{"formula": "L10 MnPd", "case": "point defect As_Pd, 1 of 16 replaced", "xc": "DFT (r2SCAN)", "average DOS within approximately ±0.4 eV of the Fermi level [states/eV per atom]": 0.377, "M_tot per cell [μB]": 0.000, "largest single-site spin moment (m_max) [μB]": 4.224}
{"formula": "trigonal BeCdSSe(11-20)", "sg": "P3m1, no. 156", "case": "d_slab = 13.3 Å", "xc": "hybrid DFT (HSE06)", "calculated smallest direct gap [eV]": 2.454}
{"formula": "Sb3AsTe3", "sg": "C2/m", "xc": "optPBE-vdW", "average DOS within approximately ±0.4 eV of the Fermi level [states/eV per atom]": 0.179}
{"formula": "trigonal Ga2AlNAs2", "sg": "P3m1, no. 156", "case": "point defect C_N (next to 1 Al), 25% C doping", "xc": "r2SCAN-L", "average DOS within approximately ±0.4 eV of the Fermi level [states/eV per atom]": 0.173}
{"formula": "monoclinic Ga6P3As2Sb", "sg": "Pm, no. 6", "xc": "DSH", "calculated widest DOS gap near the Fermi level E_F [eV]": 1.301, "calculated HOMO-LUMO energy gap ΔE_HL [eV]": 1.301}
{"formula": "kotulskite (PdTe)", "sg": "P6_3/mmc, no. 194", "experiment": "formation enthalpy -39 kJ/mol (298 K)", "xc": "hybrid DFT (HSE06)", "remark": "doubtful: it includes the strain energy of another functional's geometry", "ΔE_f [eV/atom]": -0.47}
{"formula": "orthorhombic Ti4VAl", "sg": "Amm2, no. 38", "xc": "DFT (PBEsol)", "polycrystalline transverse sound velocity [km/s]": 2.666, "elastic-constant Debye temperature T_D [K]": 357.7}
{"formula": "Ag8Sn", "sg": "I4/mmm", "xc": "DFT-LDA", "average DOS within approximately ±0.4 eV of the Fermi level [states/eV per atom]": 0.274}
{"formula": "orthorhombic CsRb2MgBr5(100)", "sg": "Immm, no. 71", "case": "d_slab = 10.5 Å", "xc": "DFT (r2SCAN)", "electron affinity [eV]": 1.41}
{"formula": "cubic Mg3N2", "case": "point defect Br_N (site 2 of 2), 1 of 16 replaced", "experiment": "undoped Mg3N2 (Ia-3): band gap 2.8 eV", "xc": "r2SCAN+rVV10", "remark": "doubtful: the moment doesn't fit the electron count, so bands are partly filled on this k-mesh", "calculated widest DOS gap near the Fermi level E_F [eV]": 1.324, "calculated HOMO-LUMO energy gap ΔE_HL [eV]": 0.000}
{"formula": "hexagonal Sr2Lu2CP2", "sg": "P-6m2, no. 187", "case": "neutral point defect V_C, 28-atom supercell, -0.75% in-plane biaxial strain, (0001)-oriented in the ordered crystal's frame", "xc": "r2SCAN+rVV10", "average DOS within approximately ±0.4 eV of the Fermi level [states/eV per atom]": 0.328}
{"formula": "tetragonal TiAu4(101)", "sg": "I4/m, no. 87", "case": "d_slab = 16.9 Å", "xc": "SOGGA", "remark": "doubtful: it includes the strain energy of another functional's geometry", "surface energy [J m-2]": 1.89}
{"formula": "tetragonal Ta2Nb2Mn", "sg": "I4/mmm, no. 139", "case": "neutral point defect V_Nb, 25-atom supercell", "xc": "DFT (r2SCAN)", "average outward movement of the atoms coordinating the defect site [Å]": -0.028, "maximum atomic displacement in the host lattice [Å]": 0.103}
{"formula": "rhombohedral Rh3Al4", "sg": "R-3m, no. 166", "case": "neutral point defect V_Al (13-fold site), 28-atom supercell", "xc": "DFT (r2SCAN)", "average DOS within approximately ±0.4 eV of the Fermi level [states/eV per atom]": 0.424}
{"formula": "OsO2Cl2", "sg": "I4/mmm", "case": "sheet, 2 layers", "xc": "rMS-RPBEl", "remark": "doubtful", "total magnetic moment per atom [Bohr magnetons per atom]": 0.00}
{"formula": "Nb2CoSi2", "sg": "C2/m", "case": "(001) surface, 15.9 Å film", "xc": "r2SCAN+rVV10", "surface energy [J m-2]": 2.70}
{"formula": "triclinic Ba2Mg2Ga", "sg": "P-1, no. 2", "xc": "DFT (r2SCAN)", "average DOS within approximately ±0.4 eV of the Fermi level [states/eV per atom]": 0.626}
{"formula": "Zr5Pb3Se", "sg": "P63/mcm", "case": "P substituting for Se, 1 in 4", "xc": "hybrid DFT (HSE06)", "ΔE_sub [eV]": -0.40}
{"formula": "MnCo2Ge", "sg": "P4/mmm", "experiment": "MnCo2Ge (Fm-3m): ordered moment 3.25 μB (for Mn, XMCD)", "xc": "DFT (PBEsol)", "elastic stiffness constant C33 [GPa]": 275.5, "elastic stiffness constant C44 [GPa]": 143.8, "largest single-site spin moment (m_max) [μB]": 2.967, "Poisson's ratio (Hill)": 0.314}
{"formula": "orthorhombic BaHfSe3(001)", "sg": "Cmcm, no. 63", "case": "d_slab = 5.2 Å", "xc": "r2SCAN+SOC", "remark": "doubtful: it includes the strain energy of another functional's geometry", "surface energy [J m-2]": 0.34}
{"formula": "monoclinic Mg3Zn8Ga", "sg": "Cm, no. 8", "case": "neutral point defect B_i, 36-atom supercell", "xc": "DFT (r2SCAN)", "average DOS within approximately ±0.4 eV of the Fermi level [states/eV per atom]": 0.261}
{"formula": "HfPt4Se10", "sg": "P-3m1", "case": "neutral Se vacancy (site 1 of 5), 45-atom cell", "xc": "r2SCAN+D3(BJ)-ATM", "average DOS within approximately ±0.4 eV of the Fermi level [states/eV per atom]": 0.177}
{"formula": "ScAl2B3N6", "sg": "Cm", "case": "Ge substituting for Al (site 2 of 2), 1 in 6", "xc": "GAM", "calculated widest DOS gap near the Fermi level E_F [eV]": 2.332, "calculated HOMO-LUMO energy gap ΔE_HL [eV]": 0.504}
{"formula": "trigonal ordered InTe0.5Se0.5", "sg": "P-3m1, no. 164", "xc": "HSE06+D3", "calculated bandgap [eV]": 0.97}
{"formula": "orthorhombic BaPd2Al5", "sg": "Immm, no. 71", "case": "neutral point defect H_i, relative to the pure elements, supercell of 32 atoms", "xc": "MACE-MPA-0 (machine-learned potential)", "formation enthalpy [eV]": -0.30}
{"formula": "trigonal ScTlGeCl6(11-20)", "sg": "P312, no. 149", "case": "d_slab = 13.4 Å", "xc": "hybrid DFT (HSE06)", "nearest-neighbor distance averaged over all atoms [Å]": 2.493, "height difference between the highest and lowest nuclei in the film [Å]": 12.83, "minimum interatomic distance [Å]": 2.299}
{"formula": "tetragonal ordered Cd0.2Zn0.8S0.6Se0.4", "sg": "I-4m2, no. 119", "xc": "Stillinger-Weber (force field)", "shear modulus (VRH average) [GPa]": 27.93, "Hill-averaged Young's modulus [GPa]": 74.50, "elastic stiffness constant C11 [GPa]": 120.5, "elastic stiffness constant C12 [GPa]": 47.79, "elastic stiffness constant C13 [GPa]": 57.95, "elastic stiffness constant C33 [GPa]": 104.6}
{"formula": "Ge13C", "sg": "I-4m2", "case": "neutral Ge vacancy (site 5 of 7), 28-atom cell, C-rich", "xc": "MACE-MPA-0 (machine-learned potential)", "formation enthalpy [eV]": 1.92}
{"formula": "Hf2Nb2CoNiGe4", "sg": "Cm", "xc": "PET-OMat-S (machine-learned potential)", "polycrystalline transverse sound velocity [km/s]": 2.715, "elastic-constant Debye temperature T_D [K]": 358.9}
{"formula": "orthorhombic Zr2Co2Al(100)", "sg": "Immm, no. 71", "case": "d_slab = 8.0 Å", "xc": "DFT (r2SCAN)", "E_vac − E_F [eV]": 4.30}
{"formula": "SnPt3S8", "case": "neutral point defect V_S (site 2 of 4) in a sheet, 36-atom supercell", "xc": "DFT (r2SCAN)", "electron affinity [eV]": 5.32}
{"formula": "tetragonal Sr2Ag3GaAl4", "sg": "P-4m2, no. 115", "xc": "hybrid DFT (HSE06)", "bulk modulus [GPa]": 60}